Calculated properties

When RuVTe (space group F-43m) is calculated with DFT-r2SCAN, the maximum magnetic moment on an individual atom is 1.33 μB, the J_s is 0.21 T, the spin polarization ratio at the Fermi energy (absolute value) is 100 % and the energy advantage of parallel spin alignment over the best alternative arrangement is 31 meV per magnetic atom.
We ran DFT-PBE on tetragonal Ba2CaReO6 and found that its maximum magnetic moment on an individual atom is 0.27 μB, its J_s is 0.00 T, its spin polarization ratio at the Fermi energy (absolute value) is 0.0 % and its energy advantage of parallel spin alignment over the best alternative arrangement is -1 meV per magnetic atom.
We ran r²SCAN+rVV10 on Cu3Mn2O4F2 (space group No. 2) and found that its maximum magnetic moment on an individual atom is 3.27 μB, its J_s is 0.00 T and its energy advantage of parallel spin alignment over the best alternative arrangement is -17.3 meV per magnetic atom.
We ran DFT-PBE on ZrVW (space group No. 156) and found that its magnetization M is 0.00 μB/atom.
We ran DFT-HSE06 on SrLu2O4 (space group Fd-3m) and found that its calculated electronic band gap is 4.89 eV.
We ran DFT-r2SCAN on barium fluorogermanate (BaGeF6) (space group No. 166) and found that its volume is 13.9 Å3/atom. Experiment gives BaGeF6 (R-3m) a volume of 13.63 Å³/atom (diffraction).
When rubidium tetraselenotungstate (Rb2WSe4) (space group No. 62) (compare: mixture) is calculated with DFT (LDA), the LDA equilibrium volume is 30.29 Å3/atom and the E_f (LDA) is -0.788 eV atom⁻¹.
When Sillén X1 phase BaBiO2Br is calculated with r²SCAN+rVV10, the density ρ is 6.71 g/cm^3, the energy above the convex hull of competing phases is -76 meV/atom and the atomization energy per atom is 4.58 eV atom⁻¹.
We ran HSEsol on K2PdS2 (space group No. 71) and found that its calculated electronic band gap is 2.23 eV.
We ran DFT-HSE06 on cesium tetraiodomercurate(II) (Cs2HgI4) (space group No. 62) and found that its calculated electronic band gap is 2.92 eV.
We ran DFT-r2SCAN on lead(II) sulfite (PbSO3) (space group No. 62) and found that its heat of formation is -1.40 eV atom⁻¹. Experimentally, PbSO3 (Pnma) has a formation enthalpy of -657 kJ/mol (298.15 K).
We ran r²SCAN+U on Na3Cr4O12 (space group No. 5) and found that its maximum magnetic moment on an individual atom is 2.33 μB, its J_s is 0.00 T and its energy advantage of parallel spin alignment over the best alternative arrangement is -2 meV per magnetic atom.
When LiFe7N2 (space group I4/mmm) is calculated with DFT-r2SCAN, the magnetization M is 1.90 μB/atom.
When BaLaCoPdO6 (space group No. 148) is calculated with r²SCAN+U, the volume is 12.9 Å3/atom.
When W6Ni7Be16 (space group No. 225) (spin-paired calculation) is calculated with DFT-r2SCAN, the density ρ is 9.63 g/cm^3, the atomization energy per atom is 5.15 eV atom⁻¹ and the electronic DOS g(E_F) is 0.386 per eV per atom.
When Li8O(AsO4)2 (space group No. 2) is calculated with DFT-r2SCAN, the density ρ is 2.94 g/cm^3 and the atomization energy per atom is 4.32 eV atom⁻¹.